Simulation summary

AlB2-type TiB2 (P6/mmm) by SevenNet-l3i5 (machine-learned potential) => bulk modulus 252 GPa; vs expt.: bulk modulus = 244 GPa
AlBAs2 (R3m), on the lattice of AlBP2 by SevenNet-l3i5 (machine-learned potential) => bulk modulus 119 GPa
monoclinic Ge3C (Cm) by GFN1-xTB (tight binding) => bulk modulus 93 GPa
RuNiSi2 (Pmc21) by PBEsol => bulk modulus 210 GPa
BaPbTi2O6 (Fm-3m) by PBE => bulk modulus 167 GPa
HfW3Se8 (P1) by GFN1-xTB (tight binding) => bulk modulus 42 GPa
rock-salt SnSb (Fm-3m) by r2SCAN+rVV10 => bulk modulus 61 GPa
cubic ZrOS by MACE-MPA-0 (machine-learned potential) => bulk modulus 140 GPa
CoF2 (P42/mnm) by PBEsol => bulk modulus 120 GPa; vs expt.: bulk modulus = 108.7 GPa
wurtzite MgO (P63mc) by revPBE => bulk modulus 108 GPa; vs expt.: MgO (periclase, Fm-3m): bulk modulus = 162.8 GPa (298 K, adiabatic, Voigt-Reuss-Hill average)
Hf2Zr2TiO10 (R-3m) by SevenNet-l3i5 (machine-learned potential) => bulk modulus 241 GPa
monoclinic ZrTi2VO8 (Cm) by PET-OMat-S+D3(BJ) (machine-learned potential) => bulk modulus 161 GPa
tetragonal BaCaTi2O6 (I-42m) by rigid-ion Morse (force field) (remark: doubtful) => bulk modulus 168 GPa
Sr2ZrPbO6 (P4mm) by SevenNet-0 (machine-learned potential) => bulk modulus 104 GPa
trigonal Zr3Mo2VN6 (P3m1) by SevenNet-l3i5 (machine-learned potential) => bulk modulus 295 GPa
trigonal PtCuAl (P3m1) by EAM (force field) (remark: doubtful: it relaxed to a cell whose proportions differ from the given one's by over 8%) => bulk modulus 147 GPa